Crystal, Space group, Case, Method, Remark, Result, lab value
rocksalt CdS, No. 225, -, r2SCANh, -, calculated smallest direct gap 2.955 eV, "CdS (hexagonal, P63mc): band gap = 2.42 eV"
low cristobalite (SiO2), -, "+4.5% shear, axes [001] and [110]", PBEsol+D3, -, calculated smallest direct gap 5.680 eV, "unstrained SiO2 (P42/mnm): optical gap = 8.75 eV (single crystal, 290 K, optical absorption threshold)"
ZnPtO3, Cmmm, -, WC, doubtful: the gap is so narrow that the bands may be crossed or inverted, calculated smallest direct gap 0.446 eV, -
rhombohedral Cd2InTaO6, No. 146, -, HSE06 hybrid DFT, -, calculated smallest direct gap 3.734 eV; hole mass (harmonic mean over directions) 3.286 m_e, -
rhombohedral ordered Si0.4Ge0.6, No. 160, under an applied pressure of 4.5 GPa, HSE06 hybrid DFT, -, calculated smallest direct gap 1.678 eV, -
orthorhombic LaTaO4, No. 61, "+2.4% biaxial strain in (001), no Poisson relaxation", rev-vdW-DF2, -, calculated smallest direct gap 3.017 eV, -
cubic Ag3PO4, No. 218, under biaxial strain of +1.5% in the (001) plane, HSE06 hybrid DFT, -, "calculated smallest direct gap 1.893 eV; median energy of the optical transitions 10.54 eV; energy relative to the unstrained cell 1.468 meV/atom; mean in-plane stress, positive in tension 1.306 GPa", -
orthorhombic SnHg4SeTe4, No. 44, -, r2SCAN+rVV10, -, calculated smallest direct gap 0.795 eV, -
Sc4Si3GeO14, R-3m, -, evGW@r2SCAN, -, calculated smallest direct gap 7.387 eV; median energy of the optical transitions 13.52 eV, -
tetragonal Ga2Te5, No. 87, +2% axial strain in the [100] direction, DSH, -, calculated smallest direct gap 1.841 eV, "Ga2Te5 (I4/m): smallest direct gap = 1.36 eV (film, optical absorption corrected for scattering)"
antifluorite Ca2Ge, -, -, HSE06@PBE, -, calculated smallest direct gap 1.174 eV, -
monoclinic ordered TaSe0.25S2.75, No. 6, under biaxial strain of -2% in the (010) plane, r2SCAN+D3(BJ), -, calculated smallest direct gap 0.446 eV, -
chalcopyrite AgAlS2, No. 122, -, GLLB-SC, -, calculated smallest direct gap 3.773 eV, "band gap = 3.19 eV (single crystal, 300 K, thermoreflectance)"
orthorhombic CIP, No. 59, -, TASK, -, calculated smallest direct gap 4.035 eV, -
rhombohedral N, No. 167, under an applied pressure of 2 GPa, evGW0@r2SCAN, -, calculated smallest direct gap 13.34 eV, "N2 (Pa-3): optical gap = 8.5 eV (film, 6 K, VUV absorption)"
hexagonal MgTe, No. 194, under an applied pressure of 4 GPa, HSE12, -, calculated smallest direct gap 1.581 eV; median energy of the optical transitions 5.981 eV, MgTe (F-43m) at ambient pressure: band gap = 3.5 eV (quoted in the Experimental column of Table 1)